First-principles data

1. H₅K₂Sc [P4/mmm]: DFT-r2SCAN Debye temperature from elastic constants 321.8 K
2. ordered Cd₀.₅Zn₀.₅Se₀.₇₅Te₀.₂₅ [C2]: PET-OMAD-S (machine-learned potential) formation energy -0.55 eV per atom
3. InPt₂SiZn₄ [P-6m2]: PET-OMAD-S (machine-learned potential) bulk modulus K 127 GPa
4. table salt (NaCl) [R3m], +3% biaxial strain in the (11-20) plane: DFT-r2SCAN calculated smallest direct gap 5.476 eV [measured: unstrained NaCl (rock-salt, Fm-3m): band gap 8.5 eV (approximate)]
5. ordered MoS₀.₂₅Se₁.₅Te₀.₂₅ [Cm]: vdW-DF-cx calculated E_g 0.68 eV
6. ScTe [P63/mmc], +2% biaxial strain in the (0001) plane: DFT-r2SCAN a-axis lattice constant 4.214 Å, lattice constant c 13.47 Å, volumetric mass density 5.531 g cm⁻³, mean nearest-neighbour (NN) spacing 2.937 Å, shortest Sc–neighbor distance in the first coordination shell 2.914 Å, largest Sc–ligand distance in the first coordination shell 3.006 Å [measured: unstrained ScTe (P63/mmc): a = 4.097, c = 13.602 Å (293 K, diffraction); unstrained ScTe (hexagonal, P63/mmc): density 5.65 g/cm³ (298 K)]
7. LuBiK2F8 [P4/mmm]: SevenNet-0 (machine-learned potential) lowest zone-centre optic mode frequency (negative when imaginary) 24.63 1/cm
8. AlH₆LiRb₂ [Fm-3m]: DFT-HSE06 a-axis lattice constant 8.065 Å, volumetric mass density 2.670 g cm⁻³, mean nearest-neighbour (NN) spacing 2.051 Å
9. BrIrS [Pmmn]: r2SCAN+D3(BJ) calculated E_g 0.32 eV
10. Ni₂Ta₂Zn₃ [C2/m]: DFT-PBEsol electronic density of states near the Fermi level (within about 0.2 eV) 0.591 states/eV per atom
11. InSn3 [I-42d]: AM05 mean atomic volume 27.1 Å3/atom
12. SrMoO4 [I41/amd]: PET-MAD-S 1.6 (machine-learned potential) G_VRH 23.13 GPa, Hill Young's modulus E_H 62.17 GPa, second-order elastic constant C11 125.2 GPa, second-order elastic constant C12 26.59 GPa, second-order elastic constant C13 36.31 GPa, second-order elastic constant C33 152.0 GPa [measured: SrMoO4 (I41/a): shear modulus 33 GPa, Young's modulus 87 GPa]
13. WCo3 [Pm-3n], spins alternating (111) planes: v2-sregTM net magnetization 0.03 Bohr magnetons per atom
14. Cu₂GeO₄Sr [P3₂21]: MACE-MPA-0+D3(BJ) (machine-learned potential) formation energy -1.65 eV per atom
15. C₁₄H₁₄N₄O₆ [P-1], at 1.5 GPa: GW (G0W0 from PBE) calculated E_g 4.26 eV
16. tungsten diarsenide (WAs₂) [C2/m], +2.4% biaxial strain in the (100) plane: DFT-PBEsol mean atomic volume 17.2 Å3/atom
17. Nb₁₁W [Immm], at 10 GPa: DFT-r2SCAN largest W–ligand distance in the first coordination shell 2.787 Å, ΔV/V_0 -4.863 %
18. zinc-blende GaN [F-43m], +0.8% uniaxial strain along [110]: DFT (LDA) conduction-band effective mass 0.16 mₑ [measured: unstrained GaN (zincblende, F-43m): electron mass 0.15 m_e (band edge)]
19. MoTa₇ [I4/mmm], +1% biaxial strain in the (001) plane: DFT-PBEsol electronic density of states near the Fermi level (within about 0.2 eV) 1.180 states/eV per atom, ⟨σ_∥⟩ (tension positive) 2.598 GPa
20. PtSi2O4 [P21/c], -3% uniaxial strain along [100]: rev-vdW-DF2 (remark: doubtful) hole eff. mass (directional harmonic avg.) 0.983 mₑ
21. Bi₄Cd₃Cu₄Ge [P-43m]: DFT-r2SCAN calculated E_g 0.00 eV
22. ordered In₀.₆₂₅Ga₀.₃₇₅P₀.₅As₀.₅ [Cm], +1% biaxial strain in the (010) plane: vdW-DF calculated smallest direct gap 0.175 eV
23. Ag₂S₃Si [P2₁/c]: M06-2X calculated E_g 5.32 eV
24. AlAsIn₂N₂ [P3m1], +1% biaxial strain in the (0001) plane: PET-OMat-S (machine-learned potential) E(ε) − E(0) 1.455 meV/atom, ⟨σ_∥⟩ (tension positive) 1.354 GPa